Task: estimate the HSE06@PBE result for SSeZn₂ in P3m1.
Answer: calculated band gap Eg 2.6 eV

Q: What does PBE give for AlCo₄Ti in F-43m?
A: The average DOS within approximately ±0.2 eV of the Fermi level is 1.303 states/eV per atom, the spin polarisation of the electronic states near the Fermi level is -39.32 % and the maximum site-projected spin moment is 0.875 μB.

Task: estimate the LDA result for ZnZrI6 in R3 (remark: doubtful: it includes the strain energy of another functional's geometry).
Answer: ΔHf -1.1 eV per atom

Q: What does GLLB-SC give for MgS₁₀Zn in C2/m (in the unit cell of MgCdS₁₀) (remark: doubtful)?
A: The hole conductivity effective mass (directional harmonic mean) is 0.710 m_0.

Q: What does PET-OMat-S (machine-learned potential) give for tetragonal AlPt₃ in P4/mbm?
A: The volume per atom is 15 Å³ per atom.

Task: estimate the PBEsol result for scheelite LaNbO₄ ((001) biaxial strain, ε∥ = +2%, ε⊥ = 0) (remark: doubtful).
Answer: hole conductivity effective mass (directional harmonic mean) 2.376 m_0

Q: What does MACE-MPA-0 (machine-learned potential) give for KLiO₆Ta₂ in R3?
A: The stiffness matrix element C11 is 151.1 GPa, the stiffness matrix element C12 is 8.50 GPa, the stiffness matrix element C13 is 32.67 GPa, the stiffness matrix element C33 is 199.2 GPa and the stiffness matrix element C44 is -40.58 GPa.

Task: estimate the PBE+D3(BJ) result for Se₈SiSn₃ in P-3m1.
Answer: ΔHf -0.3 eV per atom

Task: estimate the MACE-MPA-0 (machine-learned potential) result for EuNbO3 in Pm-3m.
Answer: volume per atom 14 Å³ per atom
In experiments on EuNbO3 (Imma), the volume is 12.92 Å³/atom (90 K, diffraction).

Task: estimate the PW91 result for GePt₂ in P6₃/mmc.
Answer: volume per atom 16 Å³ per atom

Q: What does revPBE give for C₅GeSn₆ in P3m1?
A: The average DOS within approximately ±0.4 eV of the Fermi level is 0.177 states/eV per atom.

Task: estimate the PBEsol result for L10 AuCu in P4/mmm (remark: without LO-TO splitting).
Answer: highest Γ-point phonon frequency 204 1/cm